With Hartree-Fock, we obtain for BSe (R-3m) (+2% biaxial strain in the (0001) plane) a calculated smallest direct gap of 10.34 eV. With DD-r²SCANH+SOC, we obtain for MgGa2GeN4 (I-42m) (on the lattice of MgGa2SnN4) a calculated smallest direct gap of 3.202 eV. With r2SCAN, we obtain for AcCuOTe (P4/nmm) a calculated smallest direct gap of 1.483 eV. Calculations on arsenopyrite-type IrN2 (+1.2% uniaxial strain along [010]) with HSE06 yield a calculated smallest direct gap of 1.869 eV, an energy relative to the unstrained cell of 3.478 meV/atom and a uniaxial stress, positive in tension of 10.26 GPa. Calculations on Tl2ZnGeS4 (I-42m) with evGW0@PBEsol yield a calculated smallest direct gap of 1.604 eV. Calculations on trigonal Se (P3121) (+1.6% biaxial strain in the (11-20) plane) with rMGGAC yield a calculated smallest direct gap of 1.562 eV. In experiments on unstrained Se (P3221), the smallest direct gap is 1.95 eV (at an unstated temperature). Calculations on AgAlSe2 (P4_2/m) with TASK yield a calculated smallest direct gap of 4.121 eV. In the lab, AgAlSe2 (I-42d) shows a band gap of 2.55 eV. Calculations on ordered AlAs0.4Sb0.6 (I-4m2) (+2% biaxial strain in the (001) plane, other dimensions held) with MS0 yield a calculated smallest direct gap of 1.303 eV.